Simulation summary

Q: What does PET-OMat-S (machine-learned potential) give for Zn2SbBr in #156?
A: The atomic volume is 31 Å^3/atom.

Task: estimate the PBEsol result for Sn2BiNbO6 in #123.
Answer: atomic volume 15 Å^3/atom

Task: estimate the PBE result for Li2F in P-3m1.
Answer: atomic volume 12 Å^3/atom

Task: estimate the LDA result for Ga4Se3Te3 in #12.
Answer: atomic volume 23 Å^3/atom

Q: What does SevenNet-0 (machine-learned potential) give for Zr6Al2CO in #12 ((001)-plane biaxial strain: -1.2%)?
A: The atomic volume is 18 Å^3/atom.

Q: What does PET-OMAD-S (machine-learned potential) give for Zr2N2O in I4/mmm (at 4.5 GPa)?
A: The atomic volume is 17 Å^3/atom.

Task: estimate the r2SCAN result for Ta3Nb3Ga4 in #38.
Answer: atomic volume 17 Å^3/atom

Q: What does GFN1-xTB (tight binding) give for GaB3N3P in Pmm2?
A: The atomic volume is 12 Å^3/atom.

Q: What does r2SCAN give for AlSb in F-43m (-2.4% uniaxial strain along [110])?
A: The atomic volume is 29 Å^3/atom.
In experiments on unstrained AlSb (F-43m), the volume is 28.86 Å³/atom (diffraction).

Task: estimate the LDA result for Ir2Si in P63/mmc (at 20 GPa).
Answer: atomic volume 13 Å^3/atom

Task: estimate the PBE+U result for spinel NiFeAlO4 in #74.
Answer: atomic volume 10 Å^3/atom

Task: estimate the PET-OMat-S (machine-learned potential) result for TiIr2NiSi4 in #6.
Answer: atomic volume 14 Å^3/atom